Computed values

r2SCAN run on monoclinic PtGeO4 in P2/m, no. 10 finished: ΔHf = -1.2 eV/atom
r2SCAN+rVV10 run on C18H16N2PtS2 in Cc finished: ΔHf = 0.0 eV/atom
r2SCAN+rVV10 run on monoclinic BaBe2Cl6 in C2/c, no. 15 finished: ΔHf = -2.1 eV/atom
r2SCAN run on Pd3Au4Zn2 in C2/m finished: ΔHf = -0.2 eV/atom
r2SCAN+rVV10 run on monoclinic C6H15ClN2O in P21, no. 4 finished: ΔHf = -0.4 eV/atom
r2SCAN run on IrB in P4/nmm finished: ΔHf = -0.2 eV/atom
r2SCAN+U+rVV10 run on α-VTeO4 finished: ΔHf = -1.8 eV/atom
r2SCAN run on tetragonal Y2Pd3CuSi4 in P-4m2, no. 115 finished: ΔHf = -0.8 eV/atom
r2SCAN+U run on monoclinic MgTi11O20 in Cm, no. 8 finished: ΔHf = -3.2 eV/atom
r2SCAN+rVV10 run on tetragonal Sr10Bi4O3 in I4/mmm, no. 139 finished: ΔHf = -1.7 eV/atom
r2SCAN run on monoclinic CuAuAl in C2/m, no. 12 finished: ΔHf = -0.3 eV/atom
r2SCAN run on orthorhombic TiSb in Cmcm, no. 63 finished: ΔHf = -0.5 eV/atom; vs observed: TiSb (P63/mmc): formation enthalpy -127 kJ/mol (give or take 0.025, at 298 K, by direct synthesis calorimetry)